{"formula": "Cd₃Be₃SSe₅", "sg": "P3m1", "xc": "HSEsol", "calculated band gap Eg [eV]": 1.8}
{"formula": "Ge₃Si₃N₈", "sg": "P6̄", "xc": "HSE06@PBE", "calculated band gap Eg [eV]": 4.5}
{"formula": "Y₂InGaSe₆ (yttrium indium gallium selenide)", "sg": "P6̄m2", "case": "at 6 GPa", "xc": "LDA", "calculated band gap Eg [eV]": 0.0}
{"formula": "CuAu-ordered silver indium diselenide", "sg": "P4̄m2", "case": "-1.5% biaxial strain in the (110) plane", "xc": "LDA", "calculated band gap Eg [eV]": 0.0, "experiment": "unstrained AgInSe2 (I-42d): band gap 1.24 eV (single crystal, 80 K, optical absorption edge)"}
{"formula": "Al₂PSb", "sg": "R3m", "xc": "GW (G₀W₀@PBE)", "calculated band gap Eg [eV]": 1.2}
{"formula": "Hf₃Zr₃CN₅", "sg": "Cm", "case": "+2% uniaxial strain along [100]", "xc": "PBE", "calculated band gap Eg [eV]": 0.0}
{"formula": "ScAl3N4", "sg": "Pm-3m", "xc": "GW (G₀W₀@PBE)", "calculated band gap Eg [eV]": 3.6}
{"formula": "LuYTi₂O₆ (lutetium yttrium titanium oxide)", "sg": "P4/mmm", "case": "on the lattice of LuYAl2O6", "xc": "PBEsol", "calculated band gap Eg [eV]": 0.0}
{"formula": "tin(II) selenide", "case": "2D form, on the lattice of GeSe", "xc": "HSE06", "calculated band gap Eg [eV]": 1.4}
{"formula": "TiMo₂NbO₈ (titanium molybdenum niobium oxide)", "sg": "Cmmm", "case": "at 4 GPa", "xc": "revPBE", "calculated band gap Eg [eV]": 0.0}
{"formula": "Cr₂AlNbSe₆ (chromium aluminum niobium selenide)", "sg": "R3", "xc": "PBE", "calculated band gap Eg [eV]": 0.0}
{"formula": "Cs₂LiScCl₆ (cesium lithium scandium chloride)", "sg": "R3̄m", "xc": "r2SCAN", "calculated band gap Eg [eV]": 4.3}
{"formula": "SrSnSe₂ (strontium tin selenide)", "sg": "R3̄m", "xc": "PBE", "calculated band gap Eg [eV]": 1.1}
{"formula": "HfWO₅ (hafnium tungsten oxide)", "sg": "Pmn2₁", "case": "-1% uniaxial strain along [001]", "xc": "r2SCAN", "calculated band gap Eg [eV]": 1.2}
{"formula": "MgCuPCl", "sg": "Pmm2", "xc": "PBE+D3", "calculated band gap Eg [eV]": 0.0}
{"formula": "WMo₂S₆ (tungsten molybdenum sulfide)", "case": "2D form", "xc": "HSE06", "calculated band gap Eg [eV]": 2.1}
{"formula": "HfSn₂S₅Se", "sg": "P3m1", "xc": "PBE0@PBE", "calculated band gap Eg [eV]": 2.3}
{"formula": "ErGa3", "sg": "Pm-3m", "case": "at 5 GPa", "xc": "PBEsol", "calculated band gap Eg [eV]": 0.0}
{"formula": "Ga3Al2InN3P3", "sg": "P31m", "case": "+3% biaxial strain in the (11-20) plane", "xc": "MS2", "calculated band gap Eg [eV]": 0.0}
{"formula": "cubic nickel(II) chromite", "xc": "HSE06", "calculated band gap Eg [eV]": 0.0, "experiment": "optical gap 1.8 eV (spinel, ceramic, 298 K, direct-transition plot, UV-Vis absorption)"}
{"formula": "NiAs-type BaO", "sg": "P63/mmc", "case": "+0.5% biaxial strain in the (0001) plane", "xc": "PBE0+SOC", "calculated band gap Eg [eV]": 4.5, "experiment": "unstrained BaO (Fm-3m): band gap 3.8 eV"}
{"formula": "BiSb₃S₆", "case": "2D form, +2% uniaxial strain in its plane, at right angles to a shortest lattice vector", "xc": "PBE0@PBE", "calculated band gap Eg [eV]": 3.0}
{"formula": "AlB₄N₄P", "sg": "Cm", "case": "at 7.5 GPa", "xc": "HSE06@PBE", "calculated band gap Eg [eV]": 1.0}
{"formula": "NaCuSe (sodium copper selenide)", "sg": "P4/nmm", "case": "+2.4% uniaxial strain along [110], other dimensions held", "xc": "RPBE", "remark": "doubtful: the gap is so narrow that the bands may be crossed or inverted", "calculated band gap Eg [eV]": 0.1}